First-principles data

## CSi₃ in P3m1, +1% [0001] uniaxial strain, lateral dimensions fixed
GFN1-xTB (tight binding) results
density of states within about 0.2 eV of the Fermi energy: 0.054 states/eV per atom
ΔE vs. the undeformed cell: 1.473 meV per atom
longitudinal stress in uniaxial tension (+) or compression (−): 2.726 GPa

## Y₂SSe₂ in P6̄m2
MACE-MPA-0 (machine-learned potential) results
atomic volume: 30.4 Å^3/atom

## TiAl₂SrO₆ in R32
SevenNet-0 (machine-learned potential) results
formation energy from the elements: -2.84 eV/atom

## carbon (C), two-dimensional (2D) nanosheet, in-plane uniaxial ε = -2%, ⊥ shortest lattice translation
GFN1-xTB (tight binding) results
lowest optical phonon frequency at Γ (imaginary shown as negative): 758.0 1/cm

## bismuth selenide (Bi₂Se₃), two-dimensional (2D) nanosheet
PBE results
a-axis length: 4.178 Å
average nearest-neighbor distance ⟨dNN⟩: 2.922 Å
out-of-plane distance between the outermost atoms: 7.041 Å

## ε-indium sulfide, +2.4% equibiaxial strain in (0001)
PBE results
out-of-plane strain normal to (0001): -2.055 %

## AlBN2 in P-4m2
r2SCAN results
electron effective mass m*: 0.41 mₑ

## ordered W₀.₇₅Mo₀.₂₅Se₂ in P6̄m2, -1% equibiaxial strain in (0001)
GFN1-xTB (tight binding) results
atomic volume: 18.7 Å^3/atom

## ordered W₀.₅Mo₀.₅SSe in Pm, -1% equibiaxial strain in (001)
HSE06@PBE results
calculated electronic band gap: 1.22 eV
expt.: W0.5Mo0.5SSe (alloy, P63/mmc): optical gap = 1.74 eV (nanostructure, UV-Vis absorbance)

## HfSe2, sheet
PBEsol results
average nearest-neighbor distance ⟨dNN⟩: 2.654 Å
out-of-plane distance between the outermost atoms: 3.139 Å
a-axis length: 3.707 Å
average nearest-neighbor distance at the 3-coordinate Se site: 2.654 Å

## LiNa₅S₆ in Amm2, P = 0.5 GPa
PBE results
maximum distance from Na to its first-shell neighbors: 2.950 Å
change in cell volume: -1.790 %

## ordered Ga₀.₅Al₀.₅P₀.₃₇₅As₀.₆₂₅ in Pm, -1.6% [010] uniaxial strain
RPBE results
calculated electronic band gap: 1.28 eV

## ordered Sn₀.₇₅Ge₀.₂₅O₂ in P2, -1% [010] uniaxial strain
rSCAN results
electron effective mass m*: 0.21 mₑ

## BiSbN₂F₂, two-dimensional (2D) nanosheet, lattice parameters set to BiAsN₂F₂ values
PBEsol results
electron affinity (EA): 4.54 eV

## TiSrY₂O₆ in R32
PBEsol+U results
remark: doubtful
hole effective mass (harmonic mean over directions): 2.060 mₑ

## hexagonal gallium nitride
r2SCAN results
atomic volume: 11.4 Å^3/atom
expt.: volume = 11.52 Å³/atom (diffraction)

## CuAg₂Co in Pmm2, P = 12 GPa
LDA results
atomic volume: 12.8 Å^3/atom

## Al₂LuLaO₆ in I4̄2m, P = 1.5 GPa
PBE+D3(BJ) results
electron effective mass m*: 0.73 mₑ

## δ′-niobium nitride, P63/mmc starting geometry
PBE results
bulk modulus B: 316 GPa
expt.: NbN (hexagonal epsilon-NbN, P63/mmc): bulk modulus = 373.3 GPa (ceramic, 300 K, ultrasonic interferometry)

## BiSb₃Te₆ in R3m, +0.75% equibiaxial strain in (0001)
PET-OMat-S+D3(BJ) (machine-learned potential) results
atomic volume: 32.6 Å^3/atom

## Pb₂MgTeO₆ in P4/mmm, P4/mmm site ordering, fraction of unlike pairs = 33%
LAK results
remark: doubtful: it includes the strain energy of another functional's geometry
energy relative to the ordered Fm3̄m structure: 141.8 meV per atom

## ThCr2Si2-type Ni₂BaAs₂, +3% [001] uniaxial strain, lateral dimensions fixed
PBE results
density of states within about 0.2 eV of the Fermi energy: 0.786 states/eV per atom

## Sc₂YN₃ in Immm
PBE results
remark: without LO-TO splitting
highest-frequency Γ mode without LO–TO splitting: 534 1/cm

## BiSbTe₃, two-dimensional (2D) nanosheet, in-plane strain: +1%, biaxial
PBEsol results
E_vac − E_VBM: 5.21 eV

## AgCu2Sn in R-3m, at 4.5 GPa
r2SCAN results
change in cell volume: -3.677 %

## CdMnCl4, sheet, +2% uniaxial strain in its plane, at right angles to a shortest lattice vector
PBE results
E_vac − E_VBM: 6.48 eV

## CuAl in R3̄m, -1.2% [0001] uniaxial strain
PBEsol results
average lateral strain: 0.372 %

## Sn₂C₅Si in P3m1
PET-MAD-S 1.6 (machine-learned potential) results
atomic volume: 12.3 Å^3/atom

## alpha-SnO in P4/nmm
PBE+D3 results
lowest optical phonon frequency at Γ (imaginary shown as negative): 100.1 1/cm

## ordered Na₀.₅Li₀.₅Cl₀.₅Br₀.₅ in R3m
HSE06@PBE results
calculated min. direct gap: 5.588 eV

## K2TaVO6 in Amm2, -2.25% biaxial strain in the (001) plane
PBEsol results
calculated electronic band gap: 2.06 eV

## InTlAs₂ in P4/mmm
r2SCAN results
density of states within about 0.2 eV of the Fermi energy: 0.367 states/eV per atom
average Fermi velocity: 8.099 10⁵ m/s